SbAs<sub>3</sub>N<sub>4</sub>O<sub>4</sub> (#1) by DFT-HSE06 → calculated band gap E<sub>g</sub> 3.6 eV
RhPdZnAl (P4mm), at 12 GPa by MACE-MPA-0 (machine-learned potential) → cell volume per atom 13 Å³ per atom
ScPbO<sub>2</sub>F (#11) by DFT-PBEsol → Voigt–Reuss–Hill shear modulus 24.09 GPa, aggregate Young's modulus Y (VRH) 61.36 GPa, Poisson's ratio (Voigt–Reuss–Hill average) 0.274, longitudinal sound speed in the polycrystalline material 3.440 km s⁻¹, aggregate shear-wave velocity V<sub>S</sub> 1.921 km s⁻¹
Ga2Se2Te (I41md), -1% uniaxial strain along [001] by DFT-r2SCAN → unit cell dimension a 7.354 angstrom, cell parameter along the c axis 10.71 angstrom, ρ<sub>calc</sub> 4.871 g/cc, avg. NN distance r<sub>NN</sub> 2.450 angstrom, shortest Se–X distance (X in the first shell) 2.419 angstrom, distance from Se to its farthest first-shell neighbor 2.473 angstrom [experimental value: unstrained Ga2Se2Te (I41md): a = 7.261, c = 10.72 Å (diffraction)]
inverse Heusler NiFe<sub>2</sub>Si by DFT-r2SCAN → mean density of states in a window of roughly ±0.2 eV centred on E<sub>F</sub> 0.434 states/eV per atom, avg. Fermi velocity v<sub>F</sub> 4.949 10⁵ m/s, spin polarization around the Fermi energy -19.65 %, maximum atom-resolved spin moment 2.922 Bohr magnetons
Cu<sub>2</sub>B<sub>2</sub>S<sub>3</sub>Se (#5), (001)-plane biaxial strain: +1% by DD-RSH-CAM → calculated band gap E<sub>g</sub> 3.0 eV
Ni<sub>2</sub>Co<sub>2</sub>RhNb (#44) by HISS → mean density of states in a window of roughly ±0.4 eV centred on E<sub>F</sub> 0.244 states/eV per atom, spin polarization around the Fermi energy -1.42 %, maximum atom-resolved spin moment 2.217 Bohr magnetons
geikielite (magnesium metatitanate) (#148), -1.5% [0001] uniaxial strain by DD-r²SCANH → calculated band gap E<sub>g</sub> 6.0 eV [experimental value: unstrained MgTiO3 (R-3): band gap 3.7 eV (298 K)]
CuHg<sub>3</sub> (#139) by DFT-r2SCAN (remark: without LO-TO splitting) → highest-frequency Γ mode without LO–TO splitting 102 cm⁻¹
Al4PAs2Sb (P-42m), +2.4% uniaxial strain along [110] by DFT-r2SCAN → cell volume per atom 24 Å³ per atom
BiK<sub>2</sub>LiBr<sub>6</sub> (#146) by HISS → conduction-band effective mass 0.70 m0
CsCl-type RuSi (Pm-3m), +2.25% shear strain between [110] and [001] by PET-OMAD-S (machine-learned potential) (remark: without LO-TO splitting) → highest-frequency Γ mode without LO–TO splitting 268 cm⁻¹